DFT results

| Formula | Space group | Method | Result | expt. |
|---|---|---|---|---|
| MgAl2O4 (magnesium aluminate) | R3m, rhombohedral | HSE06 | mean atomic volume 9.4 Å3/atom | MgAl2O4 (Fd-3m): volume 9.87 Å³/atom (diffraction) |
| Al2O3 (alumina) | P-31m, trigonal | HSE06 | calculated E_g (direct) 4.54 eV | Al2O3 (α, R-3c): band gap 8.8 eV (direct) |
| Sc2CoIrSi2 | Pmc21, orthorhombic | r2SCAN | shear elastic modulus 92 GPa; Young's modulus 228 GPa | - |
| Y2MgPo4 | Pnma, orthorhombic | r²SCAN+rVV10 | density 6.65 g/cc; decomposition energy ΔE_d (compound minus competing phases) 43 meV per atom; E_coh per atom 4.03 eV per atom | - |
| CrB-type ThRu | - | r2SCAN | Wulff-shape surface energy Σγ_hkl A_hkl/ΣA_hkl 1.23 J/m2; fraction of the Wulff shape covered by the predominant {hkl} family 34 %; ECS flatness 1.31; elongation ratio of the Wulff shape 1.05; sphericity (Wulff construction) 0.91; formation energy of a 5-nanometer particle -0.314 eV per atom | - |
| Pb3SnTe4 | Pmm2, orthorhombic | HSE06 | calculated E_g (direct) 0.70 eV | - |
| SrPbGaTaO6 | R3, rhombohedral | r2SCAN | ΔH_f -2.58 eV per atom | - |
| Hg2CdSe3 | Cc, monoclinic | r²SCAN+rVV10 | shear elastic modulus 13 GPa; Young's modulus 36 GPa | - |